Task: estimate the DFT (PBEsol) result for CuAu-ordered InGaSb2 (P-4m2) (-2% uniaxial strain along [110]).
Answer: lattice parameter a 4.440 Å, c-axis length 6.366 Å, calculated density 5.666 g cm⁻³, nearest-neighbor distance averaged over all atoms 2.701 Å, shortest center-to-vertex distance in the Sb coordination polyhedron 2.669 Å and longest Sb–X distance (X = first-shell neighbor) 2.797 Å

Task: estimate the r2SCAN+D3(BJ) result for InGaS2 (P63mc) (+3% biaxial strain in the (0001) plane).
Answer: lattice parameter a 3.823 Å, c-axis length 15.70 Å, calculated density 4.155 g cm⁻³, nearest-neighbor distance averaged over all atoms 2.458 Å, shortest center-to-vertex distance in the S coordination polyhedron 2.406 Å and longest S–X distance (X = first-shell neighbor) 2.509 Å

Task: estimate the DFT (PBE) result for tetragonal Er2Co3CrGe4 (P-4m2).
Answer: lattice parameter a 3.951 Å and c-axis length 10.31 Å

Q: What does DFT (PBE) give for hexagonal YTiO3 (P63/mmc)?
A: The lattice parameter a is 3.510 Å, the c-axis length is 12.12 Å, the calculated density is 4.746 g cm⁻³ and the nearest-neighbor distance averaged over all atoms is 2.057 Å.

Task: estimate the DFT (PBEsol) result for trigonal tellurium.
Answer: lattice parameter a 4.312 Å, c-axis length 5.964 Å, calculated density 6.618 g cm⁻³, nearest-neighbor distance averaged over all atoms 2.912 Å, shortest center-to-vertex distance in the Te coordination polyhedron 2.912 Å and longest Te–X distance (X = first-shell neighbor) 2.912 Å
Measurements on it find a = 4.457, c = 5.927 Å (hexagonal) and a density of 6.25 g/cm³ (metallic, 293 K).

Task: estimate the DFT (PBEsol) result for tetragonal GdRu4Ga8 (I4/mmm) (+1.5% biaxial strain parallel to (001)).
Answer: lattice parameter a 8.672 Å, c-axis length 5.439 Å, calculated density 9.088 g cm⁻³, nearest-neighbor distance averaged over all atoms 2.635 Å, shortest center-to-vertex distance in the Ru coordination polyhedron 2.569 Å and longest Ru–X distance (X = first-shell neighbor) 2.719 Å

Q: What does DFT (PBEsol) give for rock-salt magnesium monoxide (uniaxial strain ∥ [111]: +3%)?
A: The lattice parameter a is 4.241 Å, the calculated density is 3.511 g cm⁻³, the nearest-neighbor distance averaged over all atoms is 2.121 Å, the shortest center-to-vertex distance in the Mg coordination polyhedron is 2.121 Å, the longest Mg–X distance (X = first-shell neighbor) is 2.121 Å and the mean lateral strain ε_lat is -0.389 %.
Experiment gives unstrained MgO (periclase, Fm-3m) a density of 3.58 g/cm³ (298 K). Experiment gives unstrained MgO (rock-salt, Fm-3m) a = 4.21 Å (298 K).

Task: estimate the DFT (PBEsol) result for tetragonal InAl2F9 (P4/mmm) (under an applied pressure of 6 GPa).
Answer: lattice parameter a 3.785 Å, c-axis length 11.14 Å, calculated density 3.535 g cm⁻³, nearest-neighbor distance averaged over all atoms 1.833 Å, shortest center-to-vertex distance in the Al coordination polyhedron 1.750 Å and longest Al–X distance (X = first-shell neighbor) 1.892 Å

Q: What does DFT (PBE) give for orthorhombic Sr2Zr2P3Cl3 (Amm2) (under an applied pressure of 2 GPa)?
A: The lattice parameter a is 6.075 Å, the length of lattice vector b is 6.196 Å, the c-axis length is 12.54 Å, the calculated density is 3.920 g cm⁻³, the nearest-neighbor distance averaged over all atoms is 2.643 Å and the shortest center-to-vertex distance in the P coordination polyhedron is 2.252 Å.

Q: What does DFT-LDA give for tetragonal PbBe2Ge2 (P4/nmm)?
A: The lattice parameter a is 4.018 Å, the c-axis length is 10.05 Å, the calculated density is 7.584 g cm⁻³, the nearest-neighbor distance averaged over all atoms is 2.509 Å, the shortest center-to-vertex distance in the Pb coordination polyhedron is 3.047 Å and the longest Pb–X distance (X = first-shell neighbor) is 3.291 Å.

Task: estimate the DFT (PBEsol) result for monoclinic ordered In0.5GaAl0.5O3 (Cm) (-0.75% biaxial strain parallel to (010)).
Answer: lattice parameter a 12.16 Å, length of lattice vector b 3.107 Å, c-axis length 5.991 Å, calculated density 5.700 g cm⁻³, nearest-neighbor distance averaged over all atoms 1.877 Å and shortest center-to-vertex distance in the O coordination polyhedron 1.829 Å

Q: What does DFT (PBEsol) give for orthorhombic Mn2AuAl (Pmmm)?
A: The lattice parameter a is 2.802 Å, the length of lattice vector b is 3.703 Å, the c-axis length is 5.421 Å, the calculated density is 9.855 g cm⁻³, the nearest-neighbor distance averaged over all atoms is 2.635 Å and the shortest center-to-vertex distance in the Au coordination polyhedron is 2.711 Å.

Task: estimate the r2SCAN+D3(BJ) result for moschelite (HgI) (I4/mmm).
Answer: lattice parameter a 4.939 Å, c-axis length 11.77 Å, calculated density 7.576 g cm⁻³, nearest-neighbor distance averaged over all atoms 2.696 Å and minimum nearest-neighbour distance for Hg 2.626 Å
Measurements on it find a = 4.92, c = 11.6 Å (moschelite) and a density of 7.7 g/cm³ (tetragonal, X-ray density).

Q: What does r2SCAN meta-GGA give for triclinic ScInSiGeO7 (P1)?
A: The lattice parameter a is 4.825 Å, the length of lattice vector b is 5.456 Å, the c-axis length is 5.458 Å, the calculated density is 4.576 g cm⁻³ and the nearest-neighbor distance averaged over all atoms is 1.753 Å.

Task: estimate the DFT (PBEsol) result for orthorhombic Ba2SrTi3O9 (Amm2).
Answer: lattice parameter a 3.936 Å, length of lattice vector b 5.618 Å, c-axis length 16.88 Å, calculated density 5.782 g cm⁻³, nearest-neighbor distance averaged over all atoms 2.064 Å and shortest center-to-vertex distance in the Sr coordination polyhedron 2.638 Å

Task: estimate the r2SCAN meta-GGA result for tetragonal Lu2CuGa8 (P4/mmm).
Answer: lattice parameter a 4.255 Å, c-axis length 10.67 Å, calculated density 8.350 g cm⁻³ and nearest-neighbor distance averaged over all atoms 2.720 Å

Task: estimate the DFT (PBE) result for VO (I4/mmm).
Answer: lattice parameter a 3.023 Å, c-axis length 4.259 Å, calculated density 5.711 g cm⁻³, nearest-neighbor distance averaged over all atoms 2.129 Å, shortest center-to-vertex distance in the O coordination polyhedron 2.129 Å and longest O–X distance (X = first-shell neighbor) 2.138 Å
When VO (Fm-3m) is measured, the density is 5.758 g/cm³.

Q: What does DFT (PBEsol) give for Y3ErNi4Sb4 (P-43m)?
A: The lattice parameter a is 6.270 Å, the calculated density is 7.787 g cm⁻³ and the nearest-neighbor distance averaged over all atoms is 2.715 Å.

Task: estimate the DFT (PBEsol) result for trigonal Ga3Sb2As (P3m1) (-0.75% biaxial strain parallel to (0001)).
Answer: lattice parameter a 4.196 Å, c-axis length 10.39 Å, calculated density 5.528 g cm⁻³, nearest-neighbor distance averaged over all atoms 2.545 Å, shortest center-to-vertex distance in the As coordination polyhedron 2.465 Å and longest As–X distance (X = first-shell neighbor) 2.536 Å

Task: estimate the r2SCAN+rVV10 result for tetragonal SnZnS2 (P4mm) (under an applied pressure of 2 GPa).
Answer: lattice parameter a 4.749 Å, c-axis length 11.65 Å, calculated density 4.707 g cm⁻³ and nearest-neighbor distance averaged over all atoms 2.503 Å

Task: estimate the r2SCAN meta-GGA result for hexagonal Ge3Hf3N8 (P-6) (-2% biaxial strain parallel to (0001)).
Answer: lattice parameter a 8.341 Å, c-axis length 3.295 Å, calculated density 7.238 g cm⁻³, nearest-neighbor distance averaged over all atoms 1.889 Å, shortest center-to-vertex distance in the Ge coordination polyhedron 1.823 Å and longest Ge–X distance (X = first-shell neighbor) 1.909 Å

Q: What does DFT (PBE) give for trigonal AgCuBr2 (P3m1) (+0.5% biaxial strain parallel to (0001))?
A: The lattice parameter a is 4.194 Å, the c-axis length is 7.119 Å, the calculated density is 5.071 g cm⁻³, the nearest-neighbor distance averaged over all atoms is 2.537 Å, the shortest center-to-vertex distance in the Cu coordination polyhedron is 2.468 Å and the longest Cu–X distance (X = first-shell neighbor) is 2.528 Å.

Task: estimate the DFT (PBE) result for monoclinic Sr2MgB2O6 (C2/m).
Answer: lattice parameter a 9.128 Å, length of lattice vector b 5.190 Å, c-axis length 6.197 Å, calculated density 4.093 g cm⁻³, nearest-neighbor distance averaged over all atoms 1.674 Å and ∠(a, c) of the conventional cell 118.8 degrees
As measured, Sr2MgB2O6 (C2/m) has a = 9.046, b = 5.158, c = 6.103 Å (single crystal, 113 K, single-crystal X-ray diffraction, on the paper's own axes).

Task: estimate the r2SCAN meta-GGA result for orthorhombic Si4C3Ge (Amm2).
Answer: lattice parameter a 3.206 Å, length of lattice vector b 6.659 Å, c-axis length 9.447 Å, calculated density 3.640 g cm⁻³ and nearest-neighbor distance averaged over all atoms 1.957 Å

Q: What does DFT (PBEsol) give for YSc2InN4 (I-4m2) (+1.5% biaxial strain in the (001) plane)?
A: The lattice parameter a is 4.698 Å, the c-axis length is 9.153 Å, the calculated density is 5.749 g cm⁻³, the nearest-neighbor distance averaged over all atoms is 2.237 Å, the shortest center-to-vertex distance in the N coordination polyhedron is 2.190 Å and the longest N–X distance (X = first-shell neighbor) is 2.387 Å.

Q: What does DFT (PBEsol) give for trigonal Ga2AlN3 (P3m1) (P3m1-type order, 17% pairs of dissimilar atoms)?
A: The lattice parameter a is 3.158 Å, the c-axis length is 15.37 Å, the calculated density is 5.215 g cm⁻³ and the nearest-neighbor distance averaged over all atoms is 1.920 Å.

Q: What does DFT (PBEsol) give for WRu4Ir (Amm2) (-3.6% uniaxial strain along [100])?
A: The lattice parameter a is 4.155 Å, the length of lattice vector b is 2.757 Å, the c-axis length is 14.27 Å, the calculated density is 15.86 g cm⁻³, the nearest-neighbor distance averaged over all atoms is 2.607 Å and the shortest center-to-vertex distance in the W coordination polyhedron is 2.599 Å.

Q: What does r2SCAN meta-GGA give for tetragonal TiNbCuAl5 (P4/mmm)?
A: The lattice parameter a is 3.798 Å, the c-axis length is 8.562 Å, the calculated density is 4.562 g cm⁻³, the nearest-neighbor distance averaged over all atoms is 2.685 Å, the shortest center-to-vertex distance in the Nb coordination polyhedron is 2.685 Å and the longest Nb–X distance (X = first-shell neighbor) is 2.907 Å.

Task: estimate the DFT (PBEsol) result for AlGaO3 (R-3) (+3% biaxial strain in the (0001) plane).
Answer: lattice parameter a 5.033 Å, c-axis length 13.02 Å, calculated density 5.048 g cm⁻³, nearest-neighbor distance averaged over all atoms 1.919 Å, shortest center-to-vertex distance in the Al coordination polyhedron 1.913 Å and longest Al–X distance (X = first-shell neighbor) 1.987 Å

Task: estimate the DFT (PBEsol) result for 51R-carborundum.
Answer: lattice parameter a 3.080 Å, c-axis length 128.5 Å, calculated density 3.216 g cm⁻³, nearest-neighbor distance averaged over all atoms 1.886 Å and minimum nearest-neighbour distance for Si 1.885 Å
Experiment gives it a = 3.073 Å (51R(1)) and a density of 3.218 g/cm³ (51R, 300 K).

Q: What does r2SCAN meta-GGA give for orthorhombic Rh2Sn (Pnma) (uniaxial strain ∥ [010]: -1%)?
A: The lattice parameter a is 5.577 Å, the length of lattice vector b is 4.185 Å, the c-axis length is 8.100 Å, the calculated density is 11.40 g cm⁻³, the nearest-neighbor distance averaged over all atoms is 2.660 Å and the shortest center-to-vertex distance in the Sn coordination polyhedron is 2.651 Å.
Experiment gives Rh2Sn (Pnma) a = 5.52, b = 4.221, c = 8.209 Å (diffraction, on the paper's own axes).

Task: estimate the DFT (PBE) result for tetragonal LiBiHf2O6 (P4/mmm).
Answer: lattice parameter a 4.093 Å, c-axis length 8.276 Å, calculated density 8.012 g cm⁻³ and nearest-neighbor distance averaged over all atoms 2.212 Å